C2H2F3NO (P212121): calculated and measured properties

### Volume
| source | value | notes |
|---|---|---|
| r2SCAN+rVV10 | 10.12 Å³/atom | calculated |
| experiment | 11.06 Å³/atom | 143 K, diffraction |